{"formula": "Hf2ZrNiSi4", "sg": "Pm", "xc": "r2SCAN meta-GGA", "cell volume per atom [A^3/atom]": 16}
{"formula": "Ti8CN7", "sg": "Cmmm, #65", "case": "under biaxial strain of +3% in the (001) plane", "xc": "PET-OMat-S (machine-learned potential)", "cell volume per atom [A^3/atom]": 10}
{"formula": "Sr3Mo2O9", "sg": "R-3c", "case": "at 6 GPa", "xc": "PET-OMat-S (machine-learned potential)", "cell volume per atom [A^3/atom]": 13}
{"formula": "Ru2PtNi9", "sg": "P4/mmm, #123", "xc": "PET-OMat-S (machine-learned potential)", "cell volume per atom [A^3/atom]": 12}
{"formula": "KScSn2O6", "sg": "Pmm2, #25", "xc": "MACE-MPA-0 (machine-learned potential)", "cell volume per atom [A^3/atom]": 14}
{"formula": "cubic ZrO2", "sg": "Fm-3m", "case": "at 10 GPa", "expt.": "ZrO2 (Fm-3m) at ambient pressure: volume 11.34 Å³/atom (diffraction)", "xc": "DFT (PBE)", "cell volume per atom [A^3/atom]": 11}
{"formula": "B1 gallium phosphide", "expt.": "GaP (F-43m): volume 20.24 Å³/atom (diffraction)", "xc": "r2SCAN meta-GGA", "cell volume per atom [A^3/atom]": 17}
{"formula": "carbon (C)", "sg": "R-3m, #166", "case": "initial space group R-3m, form 1", "expt.": "C (Fd-3m): volume 5.67 Å³/atom (283 K, diffraction)", "xc": "rev-vdW-DF2", "cell volume per atom [A^3/atom]": 9}
{"formula": "AlB5N3As3", "sg": "Cm, #8", "xc": "DFT (PBEsol)", "cell volume per atom [A^3/atom]": 10}
{"formula": "CuIn2Sn2", "sg": "I4/mmm, #139", "xc": "DFT (PBEsol)", "cell volume per atom [A^3/atom]": 23}
{"formula": "VNbO4", "sg": "Cmmm, #65", "case": "under biaxial strain of +1.5% in the (001) plane", "xc": "DFT (PBEsol)", "cell volume per atom [A^3/atom]": 11}
{"formula": "CuScSn2O6", "sg": "R3, #146", "xc": "rigid-ion Morse (force field)", "cell volume per atom [A^3/atom]": 12}
{"formula": "CaFCl", "sg": "F-43m", "expt.": "CaFCl (P4/nmm): volume 17.23 Å³/atom (diffraction)", "xc": "PET-OMAD-S (machine-learned potential)", "cell volume per atom [A^3/atom]": 19}
{"formula": "MoGeC2", "sg": "P3m1", "xc": "PET-MAD-S 1.6 (machine-learned potential)", "cell volume per atom [A^3/atom]": 12}
{"formula": "WMoS4", "sg": "P-6m2", "case": "+2.25% biaxial strain in the (0001) plane", "xc": "PBE+D3(BJ)", "cell volume per atom [A^3/atom]": 18}
{"formula": "NiAl7", "sg": "P-6m2, #187", "xc": "PET-OMat-S (machine-learned potential)", "cell volume per atom [A^3/atom]": 15}